Simulation summary

| Compound | Symmetry | Case | experiment | Functional | Remark | Highest optical phonon frequency at Γ [cm-1] |
|---|---|---|---|---|---|---|
| AuSeCl | P-1 | - | - | PET-OMat-S+D3(BJ) (machine-learned potential) | without LO-TO splitting | 337 |
| In4SSe | C2/m, No. 12 | +1% (001) biaxial strain | - | HSE06 hybrid DFT | without LO-TO splitting | 168 |
| TaTiWMo | F-43m, No. 216 | - | - | r2SCAN meta-GGA | without LO-TO splitting | 264 |
| dimanganese phosphide | P4/nmm, No. 129 | using the Mn2As cell parameters | - | DFT (PBEsol) | without LO-TO splitting | 369 |
| Ni4MnGe3 | Im-3m | - | - | PET-OMat-S (machine-learned potential) | not the ground state; without LO-TO splitting | 247 |
| alpha-germanium monosulfide | - | - | - | BEEF-vdW | without LO-TO splitting | 326 |
| AuGa2AlAs4 | I-42m, No. 121 | - | - | GFN1-xTB (tight binding) | without LO-TO splitting | 348 |
| VWCN | Pmn2_1, No. 31 | - | - | PET-OMAD-S (machine-learned potential) | without LO-TO splitting | 794 |
| ScAlN2 | R3m, No. 160 | +3% (0001) biaxial strain | - | DFT (PBEsol) | without LO-TO splitting | 665 |
| ScTiFe4 | F-43m, No. 216 | - | - | r2SCAN meta-GGA | doubtful; without LO-TO splitting | 365 |
| Ge2SeTe | Pmm2, No. 25 | - | - | DFT (PBEsol) | without LO-TO splitting | 152 |
| W2SnS3Se3 | Cm | +0.8% biaxial strain in the (001) plane | - | rVV10 | without LO-TO splitting | 355 |
| Mg2NiCu3 | R-3m | - | - | PET-OMat-S (machine-learned potential) | without LO-TO splitting | 317 |
| Mg2CdHgTe4 | P3m1, No. 156 | - | - | HSE06 hybrid DFT | without LO-TO splitting | 266 |
| Tl2AgBiCl6 | Fm-3m, No. 225 | - | - | DFT (PBEsol) | without LO-TO splitting | 294 |
| In2GaAlAs4 | P-4m2, No. 115 | using the In2GaAlSb4 cell parameters | - | r2SCAN meta-GGA | without LO-TO splitting | 284 |
| Pb6SSe5 | C2/m, No. 12 | +0.5% (100) biaxial strain | - | HSE06 hybrid DFT | without LO-TO splitting | 165 |
| BaVO2 | R-3m, No. 166 | - | - | CHGNet 0.3.0 (machine-learned potential) | not the ground state; without LO-TO splitting | 425 |
| RhRu | Pm-3m, No. 221 | - | - | DFT (PBEsol) | without LO-TO splitting | 173 |
| HgTl2Cl2 | I4/mmm, No. 139 | - | - | PET-MAD-S 1.6 (machine-learned potential) | without LO-TO splitting | 141 |
| Cd4S3Se | P3m1 | - | - | r2SCAN meta-GGA | without LO-TO splitting | 292 |
| CaZn2PCl3 | Pm, No. 6 | - | - | DFT (PBEsol) | without LO-TO splitting | 372 |
| Pb4Zr3O10 | I4/mmm, No. 139 | - | - | HSE06 hybrid DFT | without LO-TO splitting | 739 |
| TaNi | P4/mmm, No. 123 | - | - | AM05 | without LO-TO splitting | 241 |
| YZnSbS | R-3m, No. 166 | - | - | PET-OMAD-S+D3(BJ) (machine-learned potential) | without LO-TO splitting | 304 |
| ZnPd2Cu | Fm-3m, No. 225 | - | - | AM05 | without LO-TO splitting | 221 |
| MgHfN2 | R-3m, No. 166 | - | - | r2SCAN meta-GGA | without LO-TO splitting | 668 |
| CaCdAgIn | F-43m, No. 216 | - | - | PET-OMAD-S (machine-learned potential) | without LO-TO splitting | 197 |
| CoSbS | P213 | - | - | DFT (PBEsol) | without LO-TO splitting | 350 |
| gallium(II) sulfide | R-3m, No. 166 | under +2.25% shear between [11-20] and [0001] | GaS (3R rhombohedral R-3m): highest zone-centre phonon = 362 cm⁻¹ (film, Raman) | rVV10 | without LO-TO splitting | 343 |
| famatinite-type Cu3AsSe4 | - | - | - | PET-OMAD-S (machine-learned potential) | without LO-TO splitting | 225 |
| TiSnS2Se2 | Pm, No. 6 | external pressure of 6 GPa | - | rVV10 | without LO-TO splitting | 326 |